2H-Te2W, substitutional titanium impurity at the tungsten site, 5.56% Ti
functional: rVV10
calculated maximum gap around the Fermi energy: 0.681 eV
calculated HOMO-LUMO gap: 0.000 eV
lab value: Te2W (1T' monolayer, Pmn21): band gap = 0.06 eV (monolayer, film, ARPES)

In3AlSb4 [C2/m]
functional: SevenNet-l3i5 (machine-learned potential)
cell volume per atom: 27.8 Å3/atom

Mg5SrZn2 [No. 71], substitutional copper impurity at the magnesium site (10-fold site), 1 in 15
functional: PET-OMat-S (machine-learned potential)
substitution energy: 0.16 eV

Ag2BrCl3Cs3I [No. 119]
functional: mTASK
me*: 0.46 m_0

CaIrO4 [No. 14], (010) slab, 5.1 Å film
functional: r2SCAN
surface formation energy: 0.92 J m⁻²

AlV3Zr2 [No. 166], substitutional silicon impurity at the aluminum site, 1 in 4
functional: GAM
mean density of states in a window of roughly ±0.4 eV centred on EF: 1.587 states/eV per atom

Al3CuRu2 [No. 129], neutral interstitial boron, 24-atom cell, from the pure elements
functional: PBEsol
formation enthalpy: 3.03 eV

HfPdSi [No. 62], (001) slab, 11.3 Å film
functional: PBEsol
work function Φ: 3.97 eV

V4AuAsN2 [P-6m2], (11-20) surface, 6.0 Å film
functional: WC
mean density of states in a window of roughly ±0.2 eV centred on EF: 0.847 states/eV per atom

Co3PtRh, (11-20) film, about 8 Å thick, with Ni for the outermost Rh
functional: HSE06
work function Φ: 4.29 eV

Nb6PdW [No. 139], (100) slab, 4.6 Å film
functional: HSE12
work function Φ: 4.29 eV

Ba2GeIrPt [No. 129], neutral vacancy on the iridium sublattice, 30-atom cell
functional: r2SCAN
average outward displacement of the defect's nearest neighbors: -0.164 angstrom
greatest distance moved by any host atom: 0.207 angstrom

Al2KNbO6 [No. 15], (001) slab, 8.5 Å film
functional: HISS+SOC
ionization energy: 7.74 eV

rhombohedral BaBiO3 [R-3], (11-20) surface, 9.3 Å film
functional: HSEsol
ionization energy: 5.62 eV

Ge6Nb2W [No. 21]
functional: PBEsol
ΔHf: -0.29 eV/atom

ordered Sr0.5Ca0.5Te2 [No. 125], (100) slab, 13.7 Å film
functional: N12
ionization energy: 4.26 eV

Co3IrRu [No. 44]
functional: PBEsol
cell volume per atom: 11.6 Å3/atom

Cs2Li3At5 [C2/m]
functional: TASK
me*: 0.31 m_0

CuNbTe2 [No. 11]
functional: r²SCAN+SOC
mean density of states in a window of roughly ±0.2 eV centred on EF: 0.309 states/eV per atom

CsH2KPd [No. 107]
functional: MACE-MPA-0 (machine-learned potential)
c44: 1.70 GPa
ν_VRH: 0.352
isotropic aggregate VP: 2.371 km/s
S-wave velocity of the polycrystalline material: 1.133 km/s
Debye temperature ΘD from the average sound velocity: 128.7 K

Na4Se4Sn [No. 114], (001) slab, 3.6 Å film
functional: HSE06
ionization energy: 6.16 eV

Sn2GeSi [P63mc], neutral Ge vacancy, 32-atom cell
functional: HSE06
mean density of states in a window of roughly ±0.4 eV centred on EF: 0.230 states/eV per atom

Cu2P, (111) film, about 12 Å thick, with Au for the outermost Cu
functional: HISS+SOC
calculated band gap: 0.00 eV

FeIn8Y2 [No. 65], substitutional mercury impurity at the indium site (site 2 of 3), 1 in 24
functional: MGGAC
remark: doubtful: the cells may be in different spin or electronic states, so their differences needn't come from the stated change
total spin magnetic moment of the cell: 6.055 μ_B

ordered Rb2S0.5Se0.5 [No. 123], (101) slab, 9.0 Å film
functional: PBEsol
conduction band minimum below the vacuum level: 1.22 eV

Al4W [No. 8], substitutional zinc impurity at the aluminum site (site 4 of 7), 1 in 24
functional: r2SCAN
lattice constant a: 5.237 angstrom
b: 17.70 angstrom
lattice parameter c: 5.193 angstrom
average distance from the dopant site to its 10 nearest neighbors: 2.762 angstrom
change in average atomic volume: -0.152 %

Al2Cu5 [No. 166], (10-11) slab, 11.5 Å film
functional: BEEF-vdW
remark: doubtful: it includes the strain energy of another functional's geometry
surface formation energy: 1.23 J m⁻²

Cu7Rh [No. 225], neutral rhodium-on-copper antisite defect (next to 12 Cu), 32-atom cell, Rh-rich
functional: r2SCAN
formation enthalpy: 0.49 eV

Au2BaGaSi [No. 129], neutral vacancy on the gallium sublattice, 30-atom cell, from the pure elements
functional: vdW-DF-cx
remark: doubtful: it includes the strain energy of another functional's geometry
formation enthalpy: 1.38 eV

Sn3Si5C6Ge2 [R3m], N substituting for C (site 3 of 6), 5.56% N
functional: HSE06
remark: doubtful: the cells may differ in a second way, such as a distortion that only some of them made, so their differences needn't come from the stated change
mean density of states in a window of roughly ±0.4 eV centred on EF: 0.122 states/eV per atom

CrIrNi [No. 11], (010) slab, 6.2 Å film
functional: HSE06
remark: doubtful: it includes the strain energy of another functional's geometry
surface formation energy: 2.64 J m⁻²

HfPd6Ta [No. 194]
functional: r2SCAN
lattice constant a: 5.562 angstrom
lattice parameter c: 9.251 angstrom